DFT results

[r²SCAN] SrRhGa (P4/nmm): lattice constant a = 4.398 Å, lattice constant c = 7.420 Å, density = 6.022 g/cm³, mean distance to the nearest neighbour = 2.726 Å, shortest distance from Ga to its first shell of neighbours = 2.510 Å, longest distance from Ga to its first shell of neighbours = 2.510 Å
[r²SCAN+D3(BJ)] Ti3S3Se2Te (R3): lattice constant a = 6.064 Å, lattice constant c = 18.22 Å, density = 4.509 g/cm³, mean distance to the nearest neighbour = 2.474 Å, shortest distance from Ti to its first shell of neighbours = 2.395 Å, longest distance from Ti to its first shell of neighbours = 2.769 Å
[HSE] FrCs4HBr4 (I4/m): lattice constant a = 11.44 Å, lattice constant c = 7.260 Å, density = 3.756 g/cm³, mean distance to the nearest neighbour = 3.508 Å, shortest distance from Cs to its first shell of neighbours = 3.411 Å, longest distance from Cs to its first shell of neighbours = 3.784 Å
[r²SCAN] Si4CGe3 (Amm2): lattice constant a = 3.745 Å, lattice constant b = 7.441 Å, lattice constant c = 10.59 Å, density = 3.851 g/cm³, mean distance to the nearest neighbour = 2.164 Å
[r²SCAN] L21 VNi2Al: lattice constant a = 5.748 Å, density = 6.830 g/cm³, mean distance to the nearest neighbour = 2.489 Å; vs lab value: a = 5.8 Å
[r²SCAN] Al2BPAs2 (P3m1), -1% biaxial strain in the (0001) plane: lattice constant a = 3.720 Å, lattice constant c = 9.423 Å, density = 3.610 g/cm³, mean distance to the nearest neighbour = 2.245 Å, shortest distance from Al to its first shell of neighbours = 2.359 Å, longest distance from Al to its first shell of neighbours = 2.423 Å
[GGA-PBEsol] ScAl4P5 (I-4): lattice constant a = 8.766 Å, lattice constant c = 5.576 Å, density = 2.385 g/cm³, mean distance to the nearest neighbour = 2.388 Å, mean distance from P to its 4 nearest neighbours = 2.407 Å
[r²SCAN] ordered Zn0.25Hg0.75Te (R3m): lattice constant a = 4.565 Å, lattice constant c = 44.85 Å, density = 7.247 g/cm³, mean distance to the nearest neighbour = 2.770 Å
[r²SCAN] LaSeO3F (P-1): lattice constant a = 4.693 Å, lattice constant b = 6.800 Å, lattice constant c = 7.403 Å, density = 4.047 g/cm³, mean distance to the nearest neighbour = 1.911 Å, mean distance from Se to its 3 nearest neighbours = 1.704 Å
[r²SCAN] Sn2SiGe3 (Cm): lattice constant a = 13.85 Å, lattice constant b = 4.198 Å, lattice constant c = 5.952 Å, density = 5.127 g/cm³, mean distance to the nearest neighbour = 2.484 Å, β of the conventional cell = 115.2 °
[r²SCAN] TaNb4Mo (Cmmm), [100] axis strained uniaxially by +2%: lattice constant a = 3.330 Å, lattice constant b = 13.70 Å, lattice constant c = 4.647 Å, density = 10.16 g/cm³, mean distance to the nearest neighbour = 2.783 Å, shortest distance from Nb to its first shell of neighbours = 2.758 Å
[r²SCAN] MgAg6Al (P-6m2): lattice constant a = 5.760 Å, lattice constant c = 4.727 Å, density = 8.540 g/cm³, mean distance to the nearest neighbour = 2.865 Å
[r²SCAN] Cs2SrPb2Se2S2 (C2/m) (remark: doubtful: two programs disagree under PBEsol): lattice constant a = 18.85 Å
[r²SCAN] Na3HF2 (Immm), [001] axis strained uniaxially by -0.8%: lattice constant a = 3.298 Å, lattice constant b = 4.647 Å, lattice constant c = 9.790 Å, density = 2.390 g/cm³, mean distance to the nearest neighbour = 2.303 Å, shortest distance from H to its first shell of neighbours = 2.324 Å
[r²SCAN] LaAuO (P4/nmm): lattice constant a = 4.050 Å, lattice constant c = 7.564 Å, density = 9.421 g/cm³, mean distance to the nearest neighbour = 2.630 Å
[r²SCAN] Ta7Cr (Cmmm): lattice constant a = 6.529 Å, lattice constant b = 13.05 Å, lattice constant c = 3.240 Å, density = 15.86 g/cm³, mean distance to the nearest neighbour = 2.771 Å